Simulation summary

Task: estimate the G0W0 with the Wannier-Mott model (from r2SCAN) result for rhombohedral perovskite BiAlO3 (remark: with the binding by the Wannier-Mott model).
Answer: computed optical band gap (G0W0-BSE) 4.19 eV and lowest direct excitonic transition energy from G₀W₀ and the Bethe–Salpeter equation 4.26 eV

Q: What does G0W0 with the Bethe-Salpeter equation (from r2SCAN) give for ZrSiO4 (zirconium silicate) in I4_1/amd (remark: estimated for the indirect exciton, with the direct one at 6.52 eV)?
A: The computed optical band gap (G0W0-BSE) is 6.23 eV.
When ZrSiO4 (I41/amd) is measured, the band gap is 6.5 eV (body-centred tetragonal, approximate experimental value).

Q: What does G0W0 with the Bethe-Salpeter equation (from r2SCAN) give for Ruddlesden-Popper Ba2SnO4 in I4/mmm (remark: estimated for the indirect exciton, with the direct one at 4.79 eV)?
A: The computed optical band gap (G0W0-BSE) is 4.42 eV.

Task: estimate the G0W0 with the Bethe-Salpeter equation (from r2SCAN) result for alpha-aluminum phosphate.
Answer: computed optical band gap (G0W0-BSE) 8.66 eV, lowest direct excitonic transition energy from G₀W₀ and the Bethe–Salpeter equation 8.74 eV and computed exciton binding energy Eb accounted for in the optical band gap 1.11 eV
As measured, AlPO4 (phase not stated) has an optical gap of 8.1 eV.

Task: estimate the G0W0 with the Wannier-Mott model (from r2SCAN) result for Cd3BeTe4 in P-43m (remark: with the binding by the Wannier-Mott model).
Answer: computed optical band gap (G0W0-BSE) 2.36 eV and lowest direct excitonic transition energy from G₀W₀ and the Bethe–Salpeter equation 2.36 eV

Q: What does G0W0 with the Wannier-Mott model (from r2SCAN) give for CaZrN2 in R-3m (remark: estimated for the indirect exciton, with the direct one at 2.15 eV, and with the binding by the Wannier-Mott model)?
A: The computed optical band gap (G0W0-BSE) is 1.46 eV.

Q: What does G0W0 with the Bethe-Salpeter equation (from r2SCAN) give for CsSc(SeO3)2 in Pnma?
A: The computed optical band gap (G0W0-BSE) is 5.85 eV, the lowest direct excitonic transition energy from G₀W₀ and the Bethe–Salpeter equation is 5.88 eV and the computed exciton binding energy Eb accounted for in the optical band gap is 1.28 eV.
In the lab, CsSc(SeO3)2 (Pnma) shows an optical gap of 5.2 eV (298 K, UV-vis diffuse reflectance).

Q: What does G0W0 with the Wannier-Mott model (from r2SCAN) give for PdSe2 (palladium diselenide) in C2/c (remark: with the binding by the Wannier-Mott model)?
A: The computed optical band gap (G0W0-BSE) is 0.34 eV and the lowest direct excitonic transition energy from G₀W₀ and the Bethe–Salpeter equation is 0.40 eV.
In the lab, PdSe2 (Pbca) shows a band gap of 0.4 eV (thermal gap).

Task: estimate the G0W0 with the Bethe-Salpeter equation (from r2SCAN) result for Mg3TeO6 (magnesium orthotellurate) in R-3 (remark: estimated for the indirect exciton, with the direct one at 5.75 eV).
Answer: computed optical band gap (G0W0-BSE) 5.51 eV

Q: What does G0W0 with the Bethe-Salpeter equation (from r2SCAN) give for YSc3O6 in P21/m?
A: The computed optical band gap (G0W0-BSE) is 4.51 eV, the lowest direct excitonic transition energy from G₀W₀ and the Bethe–Salpeter equation is 4.51 eV and the computed exciton binding energy Eb accounted for in the optical band gap is 0.40 eV.

Q: What does G0W0 with the Bethe-Salpeter equation (from r2SCAN) give for Al2Ge2O7 in C2/c?
A: The computed optical band gap (G0W0-BSE) is 6.37 eV, the lowest direct excitonic transition energy from G₀W₀ and the Bethe–Salpeter equation is 6.37 eV and the computed exciton binding energy Eb accounted for in the optical band gap is 0.64 eV.

Task: estimate the G0W0 with the Bethe-Salpeter equation (from r2SCAN) result for Y2O2(O2) in C2/m (remark: estimated for the indirect exciton, with the direct one at 4.81 eV).
Answer: computed optical band gap (G0W0-BSE) 4.68 eV

Q: What does G0W0 with the Bethe-Salpeter equation (from r2SCAN) give for Ba3SrNb2O9 in P-3m1?
A: The computed optical band gap (G0W0-BSE) is 4.06 eV, the lowest direct excitonic transition energy from G₀W₀ and the Bethe–Salpeter equation is 4.10 eV and the computed exciton binding energy Eb accounted for in the optical band gap is 0.85 eV.

Task: estimate the G0W0 with the Bethe-Salpeter equation (from r2SCAN) result for Hf3SnO8 in P2 (remark: estimated for the indirect exciton, with the direct one at 5.58 eV).
Answer: computed optical band gap (G0W0-BSE) 5.44 eV

Task: estimate the G0W0 with the Bethe-Salpeter equation (from r2SCAN) result for CsAlO2 (cesium aluminate) in Fd-3m.
Answer: computed optical band gap (G0W0-BSE) 6.76 eV, lowest direct excitonic transition energy from G₀W₀ and the Bethe–Salpeter equation 6.77 eV and computed exciton binding energy Eb accounted for in the optical band gap 0.65 eV

Q: What does G0W0 with the Bethe-Salpeter equation (from r2SCAN) give for DyHfF7 in P2_1 (remark: 4f levels left out)?
A: The computed optical band gap (G0W0-BSE) is 9.20 eV, the lowest direct excitonic transition energy from G₀W₀ and the Bethe–Salpeter equation is 9.24 eV and the computed exciton binding energy Eb accounted for in the optical band gap is 2.31 eV.

Q: What does G0W0 with the Wannier-Mott model (from r2SCAN) give for MgCd2S3 in Cmc21 (remark: with the binding by the Wannier-Mott model)?
A: The computed optical band gap (G0W0-BSE) is 3.35 eV and the lowest direct excitonic transition energy from G₀W₀ and the Bethe–Salpeter equation is 3.35 eV.

Task: estimate the G0W0 with the Bethe-Salpeter equation (from r2SCAN) result for Cd7Be8SnO16 in I-4.
Answer: computed optical band gap (G0W0-BSE) 1.16 eV and computed exciton binding energy Eb accounted for in the optical band gap 0.40 eV

Q: What does G0W0 with the Bethe-Salpeter equation (from r2SCAN) give for Si2ON2 in Cmc21?
A: The computed optical band gap (G0W0-BSE) is 7.09 eV, the lowest direct excitonic transition energy from G₀W₀ and the Bethe–Salpeter equation is 7.09 eV and the computed exciton binding energy Eb accounted for in the optical band gap is 0.54 eV.

Task: estimate the G0W0 with the Bethe-Salpeter equation (from r2SCAN) result for double perovskite Ba2ScNbO6 in Fm-3m.
Answer: computed optical band gap (G0W0-BSE) 4.07 eV, lowest direct excitonic transition energy from G₀W₀ and the Bethe–Salpeter equation 4.07 eV and computed exciton binding energy Eb accounted for in the optical band gap 0.57 eV

Task: estimate the G0W0 with the Bethe-Salpeter equation (from r2SCAN) result for MgS2O7 (magnesium pyrosulfate) in P-1.
Answer: computed optical band gap (G0W0-BSE) 8.34 eV, lowest direct excitonic transition energy from G₀W₀ and the Bethe–Salpeter equation 8.34 eV and computed exciton binding energy Eb accounted for in the optical band gap 1.83 eV

Q: What does G0W0 with the Bethe-Salpeter equation (from r2SCAN) give for KS2O3 in Cc?
A: The computed optical band gap (G0W0-BSE) is 4.27 eV, the lowest direct excitonic transition energy from G₀W₀ and the Bethe–Salpeter equation is 4.30 eV and the computed exciton binding energy Eb accounted for in the optical band gap is 2.28 eV.